Calculated properties

Q: What does PBEsol give for Mg2HgZn3Te6 (space group P3m1)?
A: The average electron effective mass is 0.07 m0.

As measured, unstrained GaAs (zinc blende, F-43m) has an electron mass of 0.067 m_e (literature value).
Task: estimate the LDA result for ZB gallium monoarsenide (-3% (001) biaxial strain).
Answer: average electron effective mass 0.04 m0

Task: estimate the PBE result for LiAg3O2 (space group R-3m).
Answer: average electron effective mass 2.74 m0

Task: estimate the LDA result for BaAuTeF (space group P4/nmm).
Answer: average electron effective mass 0.35 m0

Task: estimate the PBE+D3 result for Zn2Ge2AsP3 (space group C2) (remark: doubtful).
Answer: average electron effective mass 0.23 m0

Q: What does PBEsol give for La5YO9 (space group Cm) (-3.6% (010) biaxial strain, out-of-plane dimension fixed)?
A: The average electron effective mass is 1.41 m0.

Task: estimate the PBEsol+D3(BJ) result for Ga2PAs (space group Cm).
Answer: average electron effective mass 0.05 m0

Task: estimate the PBEsol result for Ge5Si (space group Imm2) (+0.5% (001) biaxial strain) (remark: doubtful: the gap is so narrow that the bands may be inverted).
Answer: average electron effective mass 0.11 m0

Task: estimate the vdW-DF-C09 result for SnSiO4 (space group Pmn2_1) (+0.5% (001) biaxial strain).
Answer: average electron effective mass 0.28 m0

Task: estimate the PBE result for HfTi2SiO8 (space group Pmm2).
Answer: average electron effective mass 0.80 m0

Task: estimate the TPSS result for PbBi2HfO6 (space group Pmm2).
Answer: average electron effective mass 0.56 m0

Task: estimate the PBEsol result for Cs2HgS2 (space group Pbam).
Answer: average electron effective mass 0.54 m0